Computed values

HfVO4 in Pc, +1% biaxial strain in the (001) plane
functional: DFT-PBEsol
magnetic moment: 0.17 Bohr magnetons per atom

germanium dioxide in No. 198
functional: DFT (LDA)
remark: doubtful
cell volume per atom: 15.2 A^3/atom
experimental value: GeO2 (P42/mnm): volume 9.22 Å³/atom (diffraction)

Ge2 Si2 Ti3 Zr1 in No. 6, under biaxial strain of -1% in the (001) plane
functional: DFT-PBEsol
D(E) averaged from about 0.2 eV below to about 0.2 eV above EF: 0.373 states/eV per atom
strain energy Es: 2.905 meV per atom
mean in-plane stress (negative in compression): -2.588 GPa

ordered TiSe0.5Te1.5 in No. 156
functional: rev-vdW-DF2
formation energy per atom: -0.71 eV per atom

ordered Mg0.25Cd0.75O in No. 156, uniaxial strain ε = +0.5% along [0001]
functional: DFT-PBE
cell volume per atom: 15.9 A^3/atom

hexagonal antiperovskite LiBa3N
functional: MS2
D(E) averaged from about 0.2 eV below to about 0.2 eV above EF: 0.702 states/eV per atom

ordered ZnSe0.75Te0.25 in No. 156
functional: SevenNet-0+D3(BJ) (machine-learned potential)
formation energy per atom: -0.59 eV per atom

copper(I) selenide in No. 224
functional: revPBE
remark: doubtful
bulk elastic modulus: 43 GPa

Co1 F4 Ni1 in No. 65
functional: DFT-PBE
formation energy per atom: -1.71 eV per atom

monoclinic silver orthovanadate
functional: DFT-r2SCAN
directionally averaged hole effective mass (harmonic mean): 1.261 m0

ordered PdSe0.5Te0.5 in No. 187, under biaxial strain of -2% in the (0001) plane
functional: PET-MAD-S 1.6 (machine-learned potential)
strain energy Es: 6.039 meV per atom
mean in-plane stress (negative in compression): -2.319 GPa

SnGeSi2O8 in Imm2, +1.2% biaxial strain in the (100) plane
functional: rigid-ion Morse (force field)
cell volume per atom: 9.7 A^3/atom

Al1 La2 O6 Ru1 in No. 123
functional: HSEsol
magnetic moment: 0.10 Bohr magnetons per atom

ordered WS0.25Se1.75 in No. 156
functional: PBE+D3(BJ)
directionally averaged hole effective mass (harmonic mean): 0.965 m0

Al3 As1 N1 P1 in No. 156, +2% (0001) biaxial strain, out-of-plane dimension fixed
functional: MACE-MPA-0 (machine-learned potential)
lowest optical-branch frequency at the BZ center (negative for an imaginary mode): 87.71 cm^-1

Al3 Cd2 Ga1 S8 in No. 5, +4.5% (010) biaxial strain, out-of-plane dimension fixed
functional: DFT-r2SCAN
average nearest-neighbor distance ⟨dNN⟩: 2.327 Å
shortest Cd nearest-neighbour distance: 2.615 Å
longest Cd bond length in the first coordination shell: 2.619 Å

Fe3 Mn2 Ni4 Pt1 in No. 99
functional: MACE-MPA-0 (machine-learned potential)
remark: without LO-TO splitting
highest optical phonon frequency at Γ: 240 cm^-1

B20 cobalt monogermanide in No. 198
functional: MACE-MPA-0 (machine-learned potential)
lowest optical-branch frequency at the BZ center (negative for an imaginary mode): 127.5 cm^-1

ordered Sn0.5Si0.5O2 in No. 166
functional: AM05
remark: doubtful: it includes the strain energy of another functional's geometry
formation energy per atom: -1.79 eV per atom

B1 lithium chloride, under biaxial strain of +2% in the (001) plane
functional: DFT-PBEsol
calculated energy gap: 6.16 eV
experimental value: unstrained LiCl (NaCl structure, Fm-3m): band gap 9.5 eV (approximate value)

Hf1 O6 Sr2 Ti1 in No. 123
functional: DFT-PBEsol
remark: doubtful
conduction-band effective mass: 0.66 m0

FeCoW2O8 in P2
functional: PBE+U
maximum spin magnetic moment on a single atom: 3.577 μB

Hf1 Ni2 Si4 Ti1 in No. 6, uniaxial strain ε = -1% along [100]
functional: DFT-PBE
lattice parameter along the a axis: 5.860 Å
lattice parameter b: 2.931 Å
c-axis length: 6.689 Å
calculated density: 6.594 g/cm^3
average nearest-neighbor distance ⟨dNN⟩: 2.425 Å
shortest Hf nearest-neighbour distance: 2.676 Å

Cr2F5 in C2/c, -2.25% uniaxial strain along [010]
functional: revPBE
cell volume per atom: 13.2 A^3/atom
experimental value: unstrained Cr2F5 (C2/c): volume 12.87 Å³/atom (diffraction)